Computed values

When BeMg3TeS3 (R3m) is calculated with r2SCAN meta-GGA, the min. optical phonon freq. at Γ (imag. as negative) is 98.27 cm⁻¹.
When InGa3PSb3 (P3m1) (ε_[0001] = -1%, uniaxial) is calculated with DFT (PBEsol) (remark: without LO-TO splitting), the highest-frequency Γ mode without LO–TO splitting is 337 cm⁻¹.
We ran DFT (PBEsol) on Cs3Bi3Te2SSe3 (Cm) and found that its V/N is 35 Å³ per atom.
We ran PET-OMat-S (machine-learned potential) on ordered AlP0.4As0.6 (I-4m2) and found that its Hill shear modulus is 41.74 GPa, its isotropic Young's modulus in the Voigt–Reuss–Hill (VRH) scheme is 105.1 GPa, its stiffness matrix element C11 is 136.4 GPa, its stiffness matrix element C12 is 28.26 GPa, its stiffness matrix element C13 is 53.70 GPa and its stiffness matrix element C33 is 111.0 GPa.
When Al6N5P (P31m) ((0001)-plane biaxial strain: +2.4%) is calculated with DFT (PBEsol), the energy relative to the unstrained structure is 14.85 meV/atom and the mean in-plane stress σ∥ (positive = tensile) is 8.245 GPa.
When Ru3Si (P4/mmm) is calculated with r2SCAN meta-GGA, the average DOS within approximately ±0.2 eV of the Fermi level is 0.609 states/eV per atom, the mean carrier speed at the Fermi energy is 4.837 10⁵ m/s, the ħω_p (directional average) is 5.847 eV, the bare in-plane plasma frequency ωp,ab is 6.275 eV, the c-axis Drude plasma frequency is 4.880 eV and the ρ0λ averaged over transport directions is 8.495 10⁻¹⁶ Ω m².
When Al3TaO7 (C2221) is calculated with r2SCAN meta-GGA, the formation energy per atom is -2.8 eV/atom.
We ran HSE06 hybrid DFT on GaVO4 (P2/c) (on the lattice of GaTaO4) (remark: without LO-TO splitting) and found that its highest-frequency Γ mode without LO–TO splitting is 798 cm⁻¹.
When cubic aluminum nitride (F-43m) (ε_[111] = -1.5%, uniaxial) is calculated with sX-LDA, the calculated Eg^dir is 5.164 eV. In experiments on AlN (F-43m), the smallest direct gap is 5.93 eV (film, spectroscopic ellipsometry).
We ran r2SCAN meta-GGA on MgCu4S3Te2 (R3m) and found that its formation energy per atom is -0.3 eV/atom.
We ran r2SCAN meta-GGA on Rb2PdS2 (Immm) (lattice fixed to that of K2PdS2) and found that its static k value is 8.
We ran PET-OMAD-S (machine-learned potential) on Ag4TiGeS6 (P1) and found that its B0 is 53 GPa.
When TaNbN (P-3m1) is calculated with PET-MAD-S 1.6 (machine-learned potential), the formation energy per atom is -0.9 eV/atom.
We ran SOGGA on HfZr3 (Pmm2) and found that its B0 is 104 GPa.
We ran r2SCAN meta-GGA on TiPtAl2 (P4/mmm) and found that its V/N is 15 Å³ per atom.
We ran rSCAN on LaAuSi (P63mc) (remark: doubtful) and found that its V/N is 23 Å³ per atom.
When BaGeN (R-3m) is calculated with DFT (PBEsol), the V/N is 24 Å³ per atom.
When HfMoGe4 (C2/m) is calculated with r2SCAN+SOC, the formation energy per atom is -0.2 eV/atom.
We ran r2SCAN+rVV10 on CsRb3Ni2O4 (Amm2) (remark: doubtful: it includes the strain energy of another functional's geometry) and found that its formation energy per atom is -1.3 eV/atom.
When CoIr3Sb4Te4 (R3) is calculated with HSE06 hybrid DFT, the formation energy per atom is -0.5 eV/atom.
We ran DFT (PBEsol) on TaNi3 (P63/mmc) and found that its V/N is 12 Å³ per atom. In experiments on TaNi3 (Pmmn), the volume is 12.34 Å³/atom (diffraction).
When BaSrCdAs2 (Cmc21) (ε_biax = -3% in the (001) plane, all other strains zero) is calculated with DFT (PBEsol) (remark: without LO-TO splitting), the highest-frequency Γ mode without LO–TO splitting is 201 cm⁻¹.
When Mg2HgZn3O6 (P3m1) is calculated with HSE06 hybrid DFT, the V/N is 13 Å³ per atom.
We ran DFT (PBEsol) on Co3Ag2Cu (C2/m) (lattice fixed to that of Co3Ag2Al) and found that its mean nearest-neighbor separation is 2.501 Å and its average distance from the Cu site to its 12 nearest neighbors is 2.729 Å.
We ran r2SCAN+SOC on γ-Sr2GeSe4 and found that its calculated Eg^dir is 2.155 eV. Measurements on it find a band gap of 2.0 eV (optical).
We ran BEEF-vdW on MgCuCd2Se4 (I-42m) and found that its V/N is 27 Å³ per atom.
When La2CuC (Immm) is calculated with r2SCAN meta-GGA, the V/N is 26 Å³ per atom.
When Nb6PtAl (Pm-3) is calculated with optPBE-vdW, the formation energy per atom is -0.3 eV/atom.
When rhombohedral barium titanate (R3m) (ε_[1-100] = -2.4%, uniaxial) is calculated with r2SCAN meta-GGA, the unit-cell parameter c is 7.007 Å, the ρ is 6.027 g/cc, the mean nearest-neighbor separation is 2.064 Å, the shortest bond length from O to its first coordination sphere is 1.874 Å, the distance from oxygen to the furthest atom in its first coordination sphere is 1.941 Å and the mean strain normal to the load axis is 0.695 %. Experiment gives unstrained BaTiO3 (P4mm) a density of 6.04 g/cm³. Experiment gives unstrained BaTiO3 (R3m) a = 5.654, c = 6.954 Å (diffraction).
We ran DFT-LDA on CdHg2MgTe4 (I-4) and found that its V/N is 32 Å³ per atom.
We ran DFT (PBEsol) on In2GaTe3 (P-3m1) ((0001)-plane biaxial strain: +1%) and found that its V/N is 28 Å³ per atom.
When Ta2Nb2GeSi (P4mm) is calculated with PET-OMat-S (machine-learned potential), the stiffness matrix element C44 is 63.04 GPa and the Poisson's ratio (Voigt–Reuss–Hill average) is 0.387.